First-principles data

ScNiAs in F-43m, on the lattice of ScPdAs by DFT (PBEsol) => magnetization M 0.00 Bohr magnetons per atom
VInF3 in Pm-3m by PBE0 => magnetization M 0.00 Bohr magnetons per atom
MgCoMn3O8 in P63mc by PBEsol+SOC (remark: not the ground state) => magnetization M 0.92 Bohr magnetons per atom
LiCo2GaO4 in I-42m by HISS (remark: not the ground state) => magnetization M 0.75 Bohr magnetons per atom
Fe2CoNi3 in P2/m, using the Fe2CoPt3 cell parameters by DFT (PBEsol) => magnetization M 1.62 Bohr magnetons per atom
Ta5Fe in P4/mmm, -2.4% isotropic strain within the (100) plane by hybrid DFT (HSE06) => magnetization M 0.10 Bohr magnetons per atom
L12 FePt3 in Pm-3m, +3% uniaxial strain along [110] by hybrid DFT (HSE06) (remark: not the ground state) => magnetization M 1.32 Bohr magnetons per atom; vs observed: unstrained Fe0.25Pt0.75 (alloy, Fm-3m): saturation moment per atom = 0.94 μB (4.2 K, magnetization)
MnFeInGa in Pmmm by DFT (PBEsol) => magnetization M 1.15 Bohr magnetons per atom
ErPtSb in F-43m by DFT (r2SCAN) => magnetization M 0.99 Bohr magnetons per atom
CoPt3O6 in Cmmm by r2SCANh (remark: not the ground state) => magnetization M 0.30 Bohr magnetons per atom
NiSc2S4 in C2/m by HSE12 (remark: not the ground state) => magnetization M 0.00 Bohr magnetons per atom
YTiCu2 in P4/mmm, using the YTiRu2 cell parameters by DFT (PBEsol) => magnetization M 0.16 Bohr magnetons per atom
PtNi3 in R-3m, shear strain of +4.5% between the [1-100] and [0001] directions by DFT (PBEsol) => magnetization M 0.58 Bohr magnetons per atom; vs observed: unstrained Ni0.75Pt0.25 (alloy): saturation moment per atom = 0.44 μB
Co2PdPt5 in I4/mmm by DFT (r2SCAN) => magnetization M 0.77 Bohr magnetons per atom
CoNiCu2 in I-4m2 by DFT (LDA) => magnetization M 0.54 Bohr magnetons per atom
ZrCo2Sb2 in I4/mmm by BLYP => magnetization M 0.24 Bohr magnetons per atom
Co3Ga2Ge in Cmmm by PBEsol+SOC => magnetization M 0.24 Bohr magnetons per atom
HfV2S2Se4 in P3m1 by DFT (LDA) => magnetization M 0.20 Bohr magnetons per atom
V2SSeTe2 in P3m1 by HISS => magnetization M 0.48 Bohr magnetons per atom
FeN4 in P-1 by mBEEF => magnetization M 0.00 Bohr magnetons per atom
Gd2In in P63/mmc by PBEsol+SOC => magnetization M 4.96 Bohr magnetons per atom
Fe3Pt3Sb2As in P-6, using the Fe3Ni3Sb2As cell parameters by r2SCAN-L => magnetization M 0.78 Bohr magnetons per atom
MgYCo4 in F-43m by HSEsol => magnetization M 0.96 Bohr magnetons per atom
corundum V2O3 in R-3c, -3% biaxial strain in the (10-10) plane by DFT (PBEsol) => magnetization M 0.42 Bohr magnetons per atom